InGa3Te4 in P3m1, +1.5% uniaxial strain along [1-100], other dimensions held
functional: LDA
calculated band gap: 0.00 eV

ZrTiSi2 in Pmn21, -1.5% uniaxial strain along [100]
functional: LDA
calculated band gap: 0.00 eV

2H-Si
functional: GW (G₀W₀@LDA)
calculated band gap: 0.99 eV
expt.: band gap = 1.2 eV (4-layer polytype, optical transmission)

Cd2SeTe in P-4m2
functional: HSE06@PBE
calculated band gap: 1.14 eV

wurtzite ZnO in P63mc
functional: GW (G₀W₀@PBEsol)
calculated band gap: 2.05 eV
expt.: band gap = 3.3 eV (hexagonal)

ZrMoN2 in P-3m1, P-3m1 order with 25% unlike pairs
functional: GGA-PBEsol
calculated band gap: 0.00 eV

Li3As in Fm-3m
functional: HSE06@PBE
calculated band gap: 1.77 eV

Cd3MnAs2I2 in P3m1, +2% strain along [1-100], no Poisson relaxation
functional: GGA-PBEsol
calculated band gap: 0.00 eV

GaAlPSb in Pmm2
functional: GW (G₀W₀@PBE)
remark: doubtful: the step to a band edge, which was taken from another method's bands, may not hold here
calculated band gap: 0.71 eV

Fe2SiO4 spinel, (001)-plane biaxial strain: +3%, cell clamped out of plane
functional: GGA-PBE
calculated band gap: 0.00 eV

monoclinic SrBiO3, ε_biax = +4.5% in the (001) plane
functional: GGA-PBEsol
calculated band gap: 0.29 eV

Ge3SiC2 in P3m1, at 3 GPa
functional: AM05
calculated band gap: 0.00 eV

AlSb in F-43m, +1.6% uniaxial strain along [110]
functional: GW (G₀W₀@PBEsol)
calculated band gap: 1.56 eV
expt.: unstrained AlSb (zincblende, F-43m): band gap = 1.6 eV (0 K)

CdZnSi2O6 in R3, ε_biax = +3% in the (0001) plane
functional: GGA-PBEsol
calculated band gap: 2.69 eV

2H-SnS2
functional: HSE
calculated band gap: 1.89 eV
expt.: band gap = 2.3 eV (hexagonal)

ScGaO3 in R32
functional: mBJ
calculated band gap: 5.61 eV